Calculations on Sc$_2$TiIn (Ama2, #40) with r²SCAN yield a volume per atom of 22 A^3/atom.
With r²SCAN, we obtain for Sc$_2$CoAs$_2$ (P6$_3$/mmc, #194) a DOS at E$_F$ of 0.18 per eV per atom.
Calculations on Zr$_2$AuIn (P4/mmm, #123) with r²SCAN yield a DOS at E$_F$ of 0.73 per eV per atom.
With r²SCAN shifted to the HSE06 gap, we obtain for BaBiF$_6$ (R$\bar{3}$m, #166) an index of refraction at 589 nm for light polarized perpendicular to the c-axis of 1.41 and a RI at 589 nm (along c) of 1.08.
Calculations on C$_6$H$_{16}$Cu$_2$N$_2$O$_{12}$ (P$\bar{1}$, #2) with r²SCAN+rVV10 yield a Pugh's ratio B/G of 2.30, a longitudinal speed of sound of 4.20 km s⁻¹, a shear wave velocity of 2.20 km s⁻¹, a mean sound velocity v$_m$ of 2.46 km s⁻¹, a Debye temp. of 357 K and an amorphous limit of the lattice thermal conductivity of 1.1 W/(m·K).
Calculations on La$_2$Ti$_3$O$_9$ (P$\bar{1}$, #2) with r²SCAN yield a calculated band gap E$_g$ of 3.1 eV.
Calculations on La$_2$NiRh (Fm$\bar{3}$m, #225) with r²SCAN yield an optical dielectric constant (real part, 633 nm) of 0.26 and a dielectric loss factor ε″ at 633 nm wavelength of 22.
With r²SCAN+U, we obtain for AcCoRhO$_6$ (P312, #149) a shortest Co–O distance of 1.88 angstrom, a shortest Rh–O distance of 1.93 angstrom and a shortest Ac–O distance of 2.50 angstrom.
Calculations on Ag$_7$CoF$_{12}$ (P$\bar{1}$, #2) with r²SCAN+U yield a C44 of 15.8 GPa, a C55 of 7.4 GPa, a C66 of 13.8 GPa, a C14 of -1.2 GPa, a C15 of -3.2 GPa and a C16 of 3.8 GPa.
With r²SCAN, we obtain for Ba$_3$Ga$_2$Ge$_2$ (Immm, #71) a C44 of 21.5 GPa, a C55 of 15.0 GPa and a C66 of 34.5 GPa.
With r²SCAN+rVV10, we obtain for AgTiF6 (C2/m) a largest sphere-integrated spin magnetic moment of 0.62 μ_B.
With r²SCAN+rVV10 shifted to the HSE06 gap, we obtain for TlV3O6(SeO3)2 (P63) a long-wavelength refractive index of 2.21, an optical permittivity ε$_{opt}$ of 4.87, a refractive index at 589 nm of 2.30, a birefringence in the long-wavelength limit of 0.266, a Δn(589 nm) of 0.297 and an Abbe number of 18.
In the lab, Ga2S3 (Cc) shows a bulk modulus of 47 GPa (powder, high-pressure X-ray diffraction). Calculations on monoclinic Ga2S3 (Cc) with r²SCAN yield a bandgap pressure coefficient α$_P$ of 58.4 meV/GPa, a calculated derivative of the band gap with respect to ln V of -2.27 eV, a calculated volume deformation potential of the minimum direct band gap of -2.27 eV and a bulk modulus B of 38.8 GPa.
With r²SCAN+rVV10 shifted to the HSE06 gap, we obtain for Na$_3$Tb$_2$SbTe$_6$ (C2/m, #12) a long-wavelength refractive index of 2.96, an optical permittivity ε$_{opt}$ of 8.78, a refractive index at 589 nm of 3.59, a birefringence in the long-wavelength limit of 0.265, a Δn(589 nm) of 0.595 and a direct absorption onset at α = 1 μm⁻¹ of 2.39 eV.
With r²SCAN, we obtain for K$_3$Ir$_2$H$_9$ (P6$_3$/mmc, #194) an atomization energy per atom with SOC of 3.00 eV/atom.
With r²SCAN+U, we obtain for KCr$_5$O$_8$ (C2/m, #12) a shortest Cr–O distance of 1.93 angstrom and a shortest K–O distance of 2.82 angstrom.
When ZnFe2(AsO4)2(OH)2 (phase not stated) is measured, the refractive index is 1.94 (at 589 nm, only one index listed). With r²SCAN+U shifted to the HSE06 gap, we obtain for ZnFe2(AsO4)2(OH)2 (P21/c) a long-wavelength refractive index of 1.87, an optical permittivity ε$_{opt}$ of 3.50, a refractive index at 589 nm of 1.92, a birefringence in the long-wavelength limit of 0.048, a Δn(589 nm) of 0.052 and an Abbe number of 24.
Calculations on AuOCl (R$\bar{3}$, #148) with r²SCAN yield a C11 of 85.3 GPa, a C12 of 43.0 GPa, a C13 of 40.4 GPa, a C33 of 70.7 GPa, a C44 of 25.8 GPa and a C14 of -13.3 GPa.
Calculations on SrRhCuSb$_2$ (P4/nmm, #129) with HSE06 yield a calculated band gap E$_g$ of 0.0 eV.
Calculations on MgPdCuAg (F-43m) with r²SCAN yield a bare Drude plasma energy of 8.11 eV, a negative of the ratio of the real to the imaginary part of the permittivity at 633 nm of 1.5, an α$_s$ (opaque sample) of 21 %, a visible light transmittance of a 10 nm film of 46 % and an avg. Im ε$_{inter}$ for λ from 800 to 2500 nm of 5.0.
With r²SCAN, we obtain for MgCu$_2$Si$_2$ (I4/mmm, #139) a bare Drude plasma energy of 6.45 eV, a minimum unscreened plasma energy over polarizations of 6.32 eV, a lowest bulk plasmon energy of 16.85 eV, an α$_s$ (opaque sample) of 40 %, a visible light transmittance of a 10 nm film of 28 % and a width of the hyperbolic frequency range of 0.00 eV.
Calculations on ZrSb$_4$O$_{12}$ (I4/mmm, #139) with r²SCAN yield an average Bader volume of Zr of 9.8 Å3, an average Bader volume of Sb of 8.9 Å3 and an average Bader volume of O of 14.2 Å3.
With r²SCAN, we obtain for Ti$_2$Fe$_3$Si$_4$ (Cmce, #64) an electric field gradient (EFG) V$_{zz}$ at titanium nuclei of -3.51 ×10²¹ V/m², a Ti-site field-gradient asymmetry parameter of 1, an absolute value of the nuclear quadrupole coupling constant of titanium of 21.0 MHz and a highest pure quadrupole resonance frequency of titanium of 4.01 MHz.
With r²SCAN+U+rVV10, we obtain for NaTl$_2$VBr$_6$ (R$\bar{3}$, #148) an electric field gradient (EFG) V$_{zz}$ at vanadium nuclei of 7.05 ×10²¹ V/m², a V-site field-gradient asymmetry parameter of 0.00, an absolute value of the nuclear quadrupole coupling constant of vanadium of 8.86 MHz, a highest pure quadrupole resonance frequency of vanadium of 1.90 MHz, an electric field gradient (EFG) V$_{zz}$ at bromine nuclei of 17.8 ×10²¹ V/m² and a Br-site field-gradient asymmetry parameter of 0.26.